Calculated properties

crystal; space group; case; theory; remark; result; experiment
CaSeF; #12; -; HSE06; -; "calculated lowest direct bandgap 3.548 eV; hole eff. mass (directional harmonic avg.) 2.560 m0"; -
Sn2Pb2SeTe3; #65; -; PET-OMAD-S (machine-learned potential); -; B0 40 GPa; -
Ti2Co4GaAl; #119; -; r²SCAN; doubtful; "density 7.203 g/cm^3; average nearest-neighbor distance ⟨dNN⟩ 2.511 Å; cell length a 5.819 Å; c lattice constant 11.66 Å"; -
TlVF8; #38; under uniaxial strain of -1% in the [001] direction; PBEsol; -; "energy relative to the unstrained structure 0.165 meV atom⁻¹; tension-positive uniaxial stress -0.240 GPa"; -
wurtzite ZnTe; -; -; PBEsol; without LO-TO splitting; highest optical phonon frequency at Γ 184 cm-1; ZnTe (zinc blende, F-43m): highest zone-centre phonon 177 cm⁻¹ (single crystal, 300 K, off-resonance Raman)
Pd3In2Sn3; #166; -; PBEsol; -; "cell length a 6.550 Å; c lattice constant 12.88 Å; density 9.422 g/cm^3; average nearest-neighbor distance ⟨dNN⟩ 2.861 Å"; -
PtIn2SnO6; R3; -; MACE-MPA-0 (machine-learned potential); -; volume 13.2 Å³ per atom; -
Rb2Au2SeS5; #5; cell parameters taken from K2Au2SeS5; HSE06; -; "average nearest-neighbor distance ⟨dNN⟩ 2.400 Å; mean distance between the Rb site and its first-shell neighbors 3.471 Å"; -
TaCr2; #227; -; PET-OMat-S (machine-learned potential); -; "polycrystalline longitudinal elastic wave velocity vl 5.452 km s⁻¹; transverse elastic wave velocity in the polycrystal 2.564 km s⁻¹; ΘD (elastic) 357.7 K"; -
La2Pd4GaAl3; #115; -; mBEEF; -; volume 19.4 Å³ per atom; -
La2Ni2SnSiAs2; P4mm; +0.5% biaxial strain in the (001) plane; PBEsol+DMFT; -; "maximum long-time d-shell magnetic moment in the paramagnetic phase 0.068 μ_B; max. instantaneous d moment 0.977 μ_B; quasiparticle mass enhancement 1.146"; -
AgTlVF6; #216; -3% (111) biaxial strain; r²SCAN; -; volume 16.9 Å³ per atom; -
VMoPt4; Pmmm; -; r²SCAN; -; volume 14.8 Å³ per atom; -
Nb4GaC2P; #187; under 1.5 GPa pressure; rSCAN; -; calculated band gap Eg 0.00 eV; -
Mn2Al3Ga3; Cmm2; -; r²SCAN; -; "density of states within about 0.2 eV of the Fermi energy 0.384 states/eV per atom; spin polarization P close to the Fermi level 33.31 %; maximum local spin moment 2.450 μ_B"; -
Ti2VSSe5; P3m1; -; sX-LDA; -; maximum local spin moment 1.766 μ_B; -
Sc4GeTe3; #221; +2% (001) biaxial strain; MS-B86bl; -; "density of states within about 0.2 eV of the Fermi energy 0.463 states/eV per atom; energy relative to the unstrained structure 7.803 meV atom⁻¹; mean in-plane stress (negative in compression) 2.900 GPa"; -
TiW2CuCo8; #156; -; r²SCAN; -; "density of states within about 0.4 eV of the Fermi energy 0.995 states/eV per atom; spin polarization P close to the Fermi level -37.79 %; maximum local spin moment 1.750 μ_B"; -
Hf2ReRh; #123; -; PET-OMat-S (machine-learned potential); -; minimum optical phonon frequency ω_min at the Γ point (imaginary modes negative) 89.51 cm-1; -
CdHgZnSe3; #156; cell parameters taken from CdHgZnS3; Stillinger-Weber (force field); -; "elastic tensor component C44 28.60 GPa; Hill-averaged Poisson ratio 0.351; polycrystalline longitudinal elastic wave velocity vl 4.053 km s⁻¹; transverse elastic wave velocity in the polycrystal 1.944 km s⁻¹; ΘD (elastic) 228.4 K"; -
La2TaPt4Si3; #115; -; HSE06; -; volume 18.8 Å³ per atom; -
Sc2H2FBr3; P3m1; +2.25% shear strain between [11-20] and [0001]; HSE06+D3; -; "average nearest-neighbor distance ⟨dNN⟩ 2.323 Å; minimum first-shell distance around Br 2.736 Å; largest Br–ligand distance in the first coordination shell 2.993 Å"; -
C10H6Cl2N2O4; #2; +1% (001) biaxial strain; HSE06+D3(BJ); doubtful: the cell isn't fully relaxed; volume 12.0 Å³ per atom; unstrained C10H6Cl2N2O4 (P-1): volume 12.18 Å³/atom (230 K, diffraction)
HfReIr2Co2Al2; #115; -; PBEsol; -; "density of states within about 0.2 eV of the Fermi energy 0.783 states/eV per atom; spin polarization P close to the Fermi level 16.38 %; maximum local spin moment 0.287 μ_B"; -
B1 CdTe; -; under biaxial strain of +1.5% in the (110) plane, other dimensions fixed; SCAN; -; "density of states within about 0.2 eV of the Fermi energy 0.453 states/eV per atom; Fermi velocity averaged over the Fermi surface 5.216 10⁵ m/s; energy relative to the unstrained structure 3.245 meV atom⁻¹; mean in-plane stress (negative in compression) 1.702 GPa"; -
Ti3TaCo4Cu4; #25; -; MACE-MPA-0 (machine-learned potential); -; minimum optical phonon frequency ω_min at the Γ point (imaginary modes negative) 67.29 cm-1; -
Nb2Mn; #164; -; PET-OMat-S (machine-learned potential); -; B0 188 GPa; -
SrV3Mn4O12; R-3; -; r²SCAN; -; net magnetization 1.05 Bohr magnetons per atom; -
Sn4C3O; #65; -; HSEsol; -; calculated band gap Eg 0.00 eV; -
Sr2MnTaO6; #225; -; WC; doubtful: it includes the strain energy of another functional's geometry; ΔEf -2.78 eV per atom; -
Sr2Cu2Cr2TeS5; #6; -; HSEsol; -; volume 20.0 Å³ per atom; -
NaHgSe; C2/m; +2% uniaxial strain along [001], other dimensions held; MACE-MPA-0 (machine-learned potential); -; "energy relative to the unstrained structure 0.663 meV atom⁻¹; tension-positive uniaxial stress 0.314 GPa"; -